Calculated properties

compound, symmetry, case, theory, volume [Å³/atom], experiment
InAl5Sb6, C222, +1.2% uniaxial strain along [100], GGA-PBEsol, 30.2, -
ordered Sn0.125Ge0.125Si0.75, "P-42m, No. 111", [110] axis strained uniaxially by +2.25%, GGA-PBE, 22.8, -
PdPt2NiSi4, "Pm, No. 6", P = 2 GPa, LDA, 13.7, -
ordered Sn0.5Ge0.5O2, "Cmmm, No. 65", [001] axis strained uniaxially by +3%, rigid-ion Morse (force field), 10.8, -
TaGe, "F-43m, No. 216", -, GGA-PBE, 25.0, -
ordered Mg0.75Zn0.25S, "Cmmm, No. 65", -, GGA-PBE, 17.6, -
bismuth antimonate, "P-4m2, No. 115", -, GGA-PBEsol, 12.7, "BiSbO4 (C2/c): volume 12.86 Å³/atom (293 K, diffraction)"
PbSiGe2, "R3m, No. 160", [1-100] axis strained uniaxially by -2%, GGA-PBEsol, 25.8, -